Simulation summary

[DFT (r2SCAN)] Ba2Pd4BiAs3 in I4mm: D(E) averaged from about 0.4 eV below to about 0.4 eV above EF = 0.514 states/eV per atom, energy relative to the composition-weighted average of BaPd2As2 and BaPd2Bi2 in their P4/mmm forms = 20.09 meV/atom
[DFT (PBE)] tetragonal WSi2 in I4/mmm, #139, (001) facet, film 7.8 angstroms in thickness: D(E) averaged from about 0.2 eV below to about 0.2 eV above EF = 0.620 states/eV per atom
[DFT (r2SCAN)] Hf2CN in R-3m, #166, neutral N-on-C antisite defect, 28 atoms/cell: D(E) averaged from about 0.4 eV below to about 0.4 eV above EF = 0.222 states/eV per atom
[DFT (r2SCAN)] GeS2 in Fdd2, #43 (remark: doubtful: it includes the strain energy of another functional's geometry): E_f = -0.42 eV atom⁻¹; vs measured: GeS2 (phase not stated): formation enthalpy -0.4332 eV/atom (298 K)
[DFT (PBEsol)] GaS in R-3m, #166, free-standing 2D crystal, 3 monolayers: calculated min. direct gap = 1.690 eV; vs measured: GaS (3-layer polytype, R-3m): band gap 2.55 eV (film, room-temperature photoluminescence)
[DFT (r2SCAN)] LaNiBN in P4/nmm, (001) surface, 22.4 Å film: D(E) averaged from about 0.2 eV below to about 0.2 eV above EF = 0.496 states/eV per atom
[DFT (LDA)] Zr2CN in R-3m, #166, S on the N site, sublattice concentration 1/7 (remark: doubtful: it includes the strain energy of another functional's geometry): substitutional energy = 1.89 eV
[DFT (PBE)] FeAs2 in Pnnm, #58, (010) facet, film 11.7 angstroms in thickness: E_vac − EF = 4.77 eV
[hybrid DFT (HSE06)] FeTeS in Pmn21: calculated min. direct gap = 1.416 eV
[PET-OMat-S+D3(BJ) (machine-learned potential)] monoclinic HfO2 in P21/c: average volume per atom = 11.5 Å3/atom; vs measured: volume 11.53 Å³/atom (diffraction)
[DFT (r2SCAN)] ordered MoAs0.5P0.5 in Pmn21, #31: D(E) averaged from about 0.2 eV below to about 0.2 eV above EF = 0.505 states/eV per atom
[DFT (LDA)] romarchite (SnO): D(E) averaged from about 0.2 eV below to about 0.2 eV above EF = 0.040 states/eV per atom
[SCAN] In2AlGaS6 in R3, #146 (remark: doubtful: it includes the strain energy of another functional's geometry): energy relative to the composition-weighted average of InGaS3 and InAlS3 in their R3c forms = 1.645 meV/atom
[rev-vdW-DF2] HfRu2IrO8 in P2/m, #10, N on the O site (next to 2 Ir and 1 Ru), with 6.25% nitrogen: D(E) averaged from about 0.4 eV below to about 0.4 eV above EF = 0.566 states/eV per atom
[DFT (LDA)] Al5PAs3Sb in R3m, #160: E_f = -0.39 eV atom⁻¹
[hybrid DFT (HSE06)] ordered MoS0.5Se1.5 in P3m1, #156, neutral vacant S site, 24 atoms/cell: calculated widest band gap in the vicinity of the Fermi level = 0.424 eV, calculated energy of the lowest unoccupied state relative to the highest occupied state = 0.424 eV
[DFT (PBE)] FeGe2TaO6 in Fm-3m, #225: E_f = -1.43 eV atom⁻¹
[PW91] ordered Hf0.5Zr0.5Si in Pmn21, #31, (100) facet, film 5.6 angstroms in thickness: E_vac − EF = 3.55 eV
[PET-OMat-S+D3(BJ) (machine-learned potential)] Na3BiSe4 in I-43m, #217, neutral vacant Bi site, relative to the pure elements, supercell of 32 atoms: formation enthalpy = 0.80 eV
[r2SCAN+D4] γ-InSe, free-standing 2D crystal, 2 monolayers: me* = 0.17 m_e
[DFT (r2SCAN)] In3PAsSb in Imm2, #44, (010) facet, film 6.5 angstroms in thickness (remark: doubtful: it includes the strain energy of another functional's geometry): surface energy γ = 0.58 J m-2
[DFT (PBEsol)] Nb in I4/mmm, #139, Zr on a lattice site, +1.5% biaxial strain in the (001) plane, 1/32 doping: substitutional energy = 0.28 eV
[DFT (r2SCAN)] coloradoite (HgTe): bulk modulus K = 40 GPa; vs measured: bulk modulus 45.5 GPa
[MACE-MPA-0 (machine-learned potential)] WMo2 in P-3m1, #164, (10-10) facet, film 3.8 angstroms in thickness: surface energy γ = 2.93 J m-2
[MACE-MPA-0+D3(BJ) (machine-learned potential)] ordered Ga0.2Al0.8Sb in R3m, #160, (11-20) facet, film 6.5 angstroms in thickness: surface energy γ = 0.69 J m-2
[DFT (LDA)] TiMoS4 in P-6m2, #187, Cl on the S site (next to 3 Mo), sublattice concentration 1/16 (remark: doubtful: it includes the strain energy of another functional's geometry): substitutional energy = 0.44 eV
[HSE06@PBE] α-quartz GeO2 in P3221, #154, (0001) facet, film 9.6 angstroms in thickness: calculated min. direct gap = 5.149 eV; vs measured: bulk GeO2 (hexagonal, quartz type, P3121): band gap 6.6 eV
[DFT (r2SCAN)] In2Ga2AlP5 in Cm, #8, (010) facet, film 7.9 angstroms in thickness: mean nearest-neighbor separation = 2.376 Å, vertical distance between the film's topmost and bottommost nuclei = 6.605 Å, minimum nearest-neighbour distance = 2.320 Å
[PET-OMat-S (machine-learned potential)] rock-salt ZrN in Fm-3m, (110) surface, 13.0 Å film: surface energy γ = 2.26 J m-2
[HSEsol] CdZnSSe in P3m1: calculated widest band gap in the vicinity of the Fermi level = 1.678 eV, calculated energy of the lowest unoccupied state relative to the highest occupied state = 1.678 eV; vs measured: Cd0.5Zn0.5S0.5Se0.5 (wurtzite, P63mc): band gap 2.43 eV (film, 300 K, optical transmission)
[DFT (PBE)] hexagonal Na3Sb in P63/mmc, (0001) surface, 4.7 Å film: E_vac − E_CBM = 2.15 eV; vs measured: Na3Sb (hexagonal, P63/mmc): electron affinity 2.5 eV (n-type)
[HSEsol] Sc2BiO4Br, (101) film, about 7 Å thick (on the ordered crystal's own axes): calculated E_gap = 3.91 eV